Computed values

DFT (r2SCAN) run on InScSe2 in R-3m, no. 166 finished: Debye temperature from elastic wave velocities = 255.2 K
DFT-PBEsol run on GaBN2 in R3m, no. 160 finished: Debye temperature from elastic wave velocities = 803.5 K
DFT-PBEsol run on Fe2GaC in P-6m2 finished: Debye temperature from elastic wave velocities = 482.8 K
DFT-PBEsol run on magnesium titanate perovskite in Pnma, no. 62 finished: Debye temperature from elastic wave velocities = 809.6 K [experiment: MgTiO3 (R-3): Debye temperature = 687 K (from elastic constants, from the density and sound velocities measured by Liebermann)]
SevenNet-0 (machine-learned potential) run on Ag5Cr in C2/m, no. 12 finished: Debye temperature from elastic wave velocities = 187.0 K
hybrid DFT (HSE06) run on AlNb2 in I4/mmm, no. 139 finished: Debye temperature from elastic wave velocities = 259.5 K
DFT (r2SCAN) run on TaKSe2 in P63/mmc, no. 194 finished: Debye temperature from elastic wave velocities = 292.5 K
DFT (r2SCAN) run on D022 zirconium trialuminide finished: Debye temperature from elastic wave velocities = 595.4 K
hybrid DFT (HSE06) run on TiCo2Al5 in P2/m finished: Debye temperature from elastic wave velocities = 558.6 K
DFT-PBEsol run on Ca3SeO6 in R-3, no. 148 finished: Debye temperature from elastic wave velocities = 543.1 K
DFT-PBEsol run on CoBa3C4 in C2/m, no. 12 finished: Debye temperature from elastic wave velocities = 224.6 K
DFT (r2SCAN) run on Mo5Hf in Cmmm, no. 65 finished: Debye temperature from elastic wave velocities = 401.7 K